Calculated properties

[LDA] lead monotelluride (P63/mmc, No. 194), uniaxial strain ε = +2% along [0001]: volume = 33.6 Å³/atom [experimental value: unstrained PbTe (Fm-3m): volume 29.18 Å³/atom (diffraction)]
[PET-MAD-S 1.6+D3(BJ) (machine-learned potential)] AgCuGa2Te3Se (Pc, No. 7): bulk modulus = 51 GPa
[HSE06] Ta3CuAu2Zn6 (Cmmm, No. 65): density of states within about 0.4 eV of the Fermi level = 0.301 states/eV per atom
[CHGNet 0.3.0+D3(BJ) (machine-learned potential)] GeNH6F (R3m, No. 160): volume = 10.1 Å³/atom
[TPSSh] BaZn2As2 (P-3m1), -1% biaxial strain in the (0001) plane: onset of strong absorption (10 per μm) = 1.971 eV, reflectance at 589 nm = 40.04 %, refractive index at 589 nm = 4.288, extinction coefficient at 589 nm = 0.802, refractive index at 193 nm = 1.433, extinction coefficient at 193 nm = 2.461
[MACE-MPA-0 (machine-learned potential)] Mg2YAsO6 (R3, No. 146), R3 ordered phase, 54% dissimilar pairs: volume = 11.0 Å³/atom
[HSE06] CaTiAs2O8 (C2/m): computed smallest direct gap = 3.856 eV
[LDA] orthorhombic plumbous oxide, +1.6% [001] uniaxial strain, lateral dimensions fixed: electron effective mass = 0.38 m_e
[HSEsol] Zn3STe2 (P3m1, No. 156), +1% [1-100] uniaxial strain, lateral dimensions fixed: computed smallest direct gap = 1.065 eV
[PBEsol] CoB (Pnma), +0.75% biaxial strain in the (100) plane: volume = 7.6 Å³/atom [experimental value: unstrained CoB (Pnma): volume 7.86 Å³/atom (diffraction)]
[PBEsol] barium aluminum niobate (Fm-3m, No. 225), +2% equibiaxial strain in (111): computed band gap = 2.90 eV
[MACE-MPA-0 (machine-learned potential)] Co4Ni3Cu (P2/m, No. 10) (remark: without LO-TO splitting): highest zone-center phonon = 275 cm-1
[PET-OMat-S+D3(BJ) (machine-learned potential)] ordered Li3As0.5P0.5 (P-6m2, No. 187): volume = 14.1 Å³/atom
[HSE06] CaLa2MnO6 (R-3, No. 148): formation energy = -2.93 eV/atom
[HSE06] Ba10N4SeS3 (P1): bulk modulus = 32 GPa
[r2SCAN] Fe2Pt2PdNi2 (C2/m, No. 12): magnetic moment = 1.24 μB/atom
[HISS] niobium(IV) sulfide (R-3m, No. 166), uniaxial strain ε = -2% along [11-20]: density of states within about 0.2 eV of the Fermi level = 0.465 states/eV per atom, mean Fermi velocity = 5.691 10⁵ m/s
[HSE06] CaIn2As (P4/mmm, No. 123): density of states within about 0.2 eV of the Fermi level = 0.339 states/eV per atom, mean Fermi velocity = 9.000 10⁵ m/s
[PET-OMat-S (machine-learned potential)] Hf2Pt3SSe9 (Cm, No. 8) (remark: doubtful: it includes the strain energy of another functional's geometry): formation energy = -0.73 eV/atom
[r²SCAN+D3(BJ)] ordered ReS0.5Se1.5 (P3m1, No. 156): formation energy = -0.20 eV/atom
[r2SCAN] rock-salt zinc monosulfide, -0.8% equibiaxial strain in (001) (remark: doubtful: the gap is so narrow that the bands may be crossed or inverted): computed band gap = 0.04 eV [experimental value: unstrained ZnS (zincblende, F-43m): band gap 3.8 eV (direct)]
[BLYP] NaCl-type yttrium monoselenide: formation energy = -1.76 eV/atom
[r²SCAN+D3(BJ)] C10Br22 (P-1, No. 2) (remark: doubtful: the cells may differ in a second way, such as a distortion that only some of them made, so their differences needn't come from the stated change; without LO-TO splitting): highest zone-center phonon = 1562 cm-1
[PBEsol] Y2Ni2CGe2 (C2/m, No. 12), pressurized to 8 GPa: volume = 14.9 Å³/atom